DFT results

Formula  Space group  Case  Theory  Remark  Result  lab value
Pb2CuCdO4  P4/mmm  at 1.5 GPa  LDA+U  -  density of states within about 0.2 eV of the Fermi level 0.104 states/eV per atom  -
MnSnNP  P3m1  +1% uniaxial strain along [1-100]  MACE-MPA-0 (machine-learned potential)  -  volume 17 Å³/atom  -
Gd3Pd4As4  Pmmm  -  PBE+U  -  largest spin moment on one atom 6.920 μB  -
InGaNAs  R3m  -  GGA-PBE  -  volume 20 Å³/atom  -
Mg2H2O3  -  sheet, +0.75% biaxial strain in its plane  GGA-PBEsol  -  energy relative to the unstrained cell 0.541 meV/atom; mean in-plane stress, positive in tension 1.387 N/m  -
WHfO4  Cmmm  at 8 GPa  LDA+U  -  density of states within about 0.2 eV of the Fermi level 0.682 states/eV per atom  -
YInAlN3  P21  +1.2% shear strain between [100] and [010]  GGA-PBEsol  -  mean distance to the nearest neighbour 1.997 Å; shortest distance from N to its first shell of neighbours 1.883 Å; longest distance from N to its first shell of neighbours 1.922 Å  -
CoFe  R-3m  -  GGA-PBEsol  -  mean Fermi velocity 2.896 10⁵ m/s; largest spin moment on one atom 2.446 μB; energy relative to the Pmm2 structure 69.68 meV/atom  Fe0.5Co0.5 (alloy): ordered moment 2.9 μB (for Fe, neutron diffraction)
In6Ga2Se5S3  Pm  -  r2SCAN+D3(BJ)  -  calculated smallest direct gap 0.962 eV  -
Cu2TlTe2  I4/mmm  -  LAK  -  volume 27 Å³/atom  -
ScYO3  P3m1  at 10 GPa  GGA-PBEsol  -  lowest optical phonon at the zone centre (negative if imaginary) 175.9 cm⁻¹  -
Li2PdH2  I4/mmm  -  SevenNet-0 (machine-learned potential)  -  volume 10 Å³/atom  -
InGaAl2O6  Cm  -0.5% biaxial strain in the (001) plane  HSE06@PBE  -  calculated band gap 4.5 eV  -
Cd5Mg5S2Se8  Cm  -  GGA-PBE  -  formation energy -0.9 eV/atom  -
Fe2Pt3Pd3  P4mm  -1.5% biaxial strain in the (001) plane  GGA-PBE  -  magnetic moment 1.1 μB/atom  -
BN  P-6m2  -  HSE  -  calculated band gap 5.7 eV  optical gap 6.04 eV (deep-UV cryogenic micro-photoluminescence of the exciton)
ordered Hf0.25Zr0.75N  Cmmm  +0.8% biaxial strain in the (010) plane  PET-OMat-S (machine-learned potential)  -  volume 12 Å³/atom  -
CsCl-type TlI  Pm-3m  -  PW91  -  calculated smallest direct gap 1.746 eV  TlI (Cmcm): band gap 2.79 eV
SiGe5N8  Pm  +1.5% biaxial strain in the (001) plane  DFT-LDA  -  lattice constant a 8.065 Å; lattice constant b 3.089 Å; lattice constant c 7.913 Å; density 4.924 g/cm³; mean distance to the nearest neighbour 1.811 Å; shortest distance from N to its first shell of neighbours 1.732 Å  -
Cu2GaAlO4  Pnnm  -4.5% biaxial strain in the (001) plane  GGA-PBEsol  -  longest distance from Ga to its first shell of neighbours 1.965 Å; strain normal to the (001) plane 3.872 %  -
RhPtAl2  P4/mmm  -  GGA-PBE  -  lowest optical phonon at the zone centre (negative if imaginary) 96.17 cm⁻¹  -
Zr2TiNbC2Si2  Pmm2  +0.8% biaxial strain in the (010) plane  MACE-MPA-0 (machine-learned potential)  -  energy relative to the unstrained cell 1.317 meV/atom; mean in-plane stress, positive in tension 1.719 GPa  -
ordered Cd0.5Hg0.5Se  P-4m2  -0.5% biaxial strain in the (001) plane  GGA-PBEsol  without LO-TO splitting  highest zone-center phonon 181 cm-1  -
LiTaO3  P4/mbm  -  DFT-LDA  -  volume 11 Å³/atom  LiTaO3 (R3c): volume 10.56 Å³/atom (diffraction)
Pt2Sn  P63/mmc  at 20 GPa  r²SCAN  -  lattice constant a 4.450 Å; lattice constant c 5.515 Å; density 17.87 g/cm³; mean distance to the nearest neighbour 2.632 Å; mean distance from the Sn site to its 3 nearest neighbours 2.569 Å  -
VSnS4  -  sheet  GGA-PBEsol  -  magnetic moment 0.1 μB/atom  -
CeVO3  Pm-3m  -  PET-OMat-S (machine-learned potential)  -  volume 12 Å³/atom  volume 11.86 Å³/atom (diffraction)
In3Al2As3Sb2  R3m  -  PET-OMat-S (machine-learned potential)  -  lowest optical phonon at the zone centre (negative if imaginary) 28.40 cm⁻¹  -
L12 Pt3Zn  Pm-3m  +3% uniaxial strain along [001]  GGA-PBEsol  -  volume 15 Å³/atom  unstrained Pt3Zn (Pm-3m): volume 14.75 Å³/atom (diffraction)
Cd4S2SeTe  Cm  -3% biaxial strain in the (001) plane  r²SCAN  -  longest distance from Se to its first shell of neighbours 2.682 Å; strain normal to the (001) plane 3.490 %  -
Li2BiPO6  R3  -  GGA-PBEsol  -  calculated band gap 1.5 eV  -
KSc3VP4  P-43m  -  PET-OMat-S (machine-learned potential)  -  shear modulus (Hill average) 3.33 GPa; Young's modulus (Hill average) 9.75 GPa; elastic constant C11 65.27 GPa; elastic constant C12 36.82 GPa; elastic constant C44 0.43 GPa  -